{"formula": "K2SiP2", "sg": "Ibam, #72", "xc": "HSEsol", "heat of formation [eV atom⁻¹]": -0.55}
{"formula": "MnWBr5", "sg": "C2/m, #12", "xc": "r2SCAN+U+rVV10", "maximum magnetic moment on an individual atom [μ_B]": 4.44, "saturation magnetisation μ_0M_s [T]": 0.00, "E(lowest non-FM order) − E(FM) [meV per magnetic atom]": -129}
{"formula": "Ra2AcTaO6", "sg": "Fm-3m, #225", "xc": "HSE", "volume [Å^3/atom]": 17.4}
{"formula": "Na4P2S7", "sg": "C2, #5", "xc": "r2SCAN+rVV10", "heat of formation [eV atom⁻¹]": -0.89}
{"formula": "MgF2·5H2O", "sg": "P-1, #2", "xc": "r2SCAN+D3", "crystallographic density Dx [g/cm^3]": 1.80, "decomposition energy (negative if stable) [meV atom⁻¹]": 34}
{"formula": "TlZnCl4", "sg": "P-3", "xc": "r²SCAN", "heat of formation [eV atom⁻¹]": -1.15}
{"formula": "BiThTiTaO8", "sg": "I-4", "xc": "r²SCAN", "crystallographic density Dx [g/cm^3]": 8.36, "decomposition energy (negative if stable) [meV atom⁻¹]": 51, "atomisation energy per atom [eV atom⁻¹]": 6.67}
{"formula": "C14 GdRu2", "xc": "r²SCAN", "bulk modulus K [GPa]": 161}
{"formula": "Cs2BiF6", "sg": "Fm-3m, #225", "xc": "r²SCAN", "heat of formation [eV atom⁻¹]": -2.62}
{"formula": "CsAuSe3", "sg": "C2/c, #15", "xc": "r2SCAN+rVV10", "volume [Å^3/atom]": 31.1, "lab value": "volume 31.67 Å³/atom (diffraction)"}
{"formula": "Na2Cu8Se5", "sg": "C2, #5", "xc": "HSE", "magnetic moment [Bohr magnetons per atom]": 0.00}
{"formula": "SrMg2N2", "sg": "P-3m1, #164", "xc": "HSE", "volume [Å^3/atom]": 14.2}
{"formula": "Ir2Se2BrCl", "sg": "P3m1, #156", "xc": "r2SCAN+rVV10", "crystallographic density Dx [g/cm^3]": 8.49, "atomisation energy per atom [eV atom⁻¹]": 4.33}
{"formula": "U2BN", "sg": "R-3m, #166", "xc": "r²SCAN", "magnetic moment [Bohr magnetons per atom]": 0.00}
{"formula": "α-gallium orthophosphate", "xc": "G0W0 with the Bethe-Salpeter equation (from r2SCAN)", "lowest direct exciton energy (G0W0+BSE) [eV]": 7.46, "calculated exciton binding energy included in the optical gap [eV]": 0.98}
{"formula": "Ti2Be3Ga", "sg": "R-3m, #166", "case": "spin-restricted", "xc": "r²SCAN", "G-modulus [GPa]": 115, "elastic modulus [GPa]": 269}
{"formula": "Fe8Sn", "sg": "R-3, #148", "xc": "r²SCAN", "crystallographic density Dx [g/cm^3]": 8.27, "decomposition energy (negative if stable) [meV atom⁻¹]": 24, "atomisation energy per atom [eV atom⁻¹]": 4.49, "total DOS at the Fermi energy [per eV per atom]": 0.51}
{"formula": "AuInTe2", "sg": "I-42d", "xc": "HSE06+D3", "calculated band gap [eV]": 0.21}
{"formula": "MgNb2N4", "sg": "Cmcm", "xc": "a learned potential, on a structure that the potential relaxed and DFT didn't", "V_MLIP (MLIP-relaxed geometry, not DFT-relaxed) [Å^3/atom]": 10.98, "formation energy from a machine-learning potential on its own relaxed structure without DFT relaxation [eV atom⁻¹]": -0.909, "ΔE_MLIP vs. competing phases (MLIP-relaxed, not DFT-relaxed) [meV atom⁻¹]": 137}
{"formula": "CsKSr2Cl6", "sg": "R3", "xc": "r2SCAN+rVV10", "volume [Å^3/atom]": 33.9}
{"formula": "LuRu3B2", "sg": "P6/mmm", "xc": "r²SCAN", "crystallographic density Dx [g/cm^3]": 10.77, "decomposition energy (negative if stable) [meV atom⁻¹]": -12, "atomisation energy per atom [eV atom⁻¹]": 6.44, "total DOS at the Fermi energy [per eV per atom]": 0.59}
{"formula": "Ta2ReNi2", "sg": "I4/mmm, #139", "xc": "r²SCAN", "heat of formation [eV atom⁻¹]": -0.38}
{"formula": "K3NaW2Tc2O12", "sg": "R-3m, #166", "xc": "r2SCAN+rVV10", "magnetic moment [Bohr magnetons per atom]": 0.00}
{"formula": "Ba2CrNbO6", "sg": "R3m, #160", "xc": "r²SCAN", "magnetic moment [Bohr magnetons per atom]": 0.00}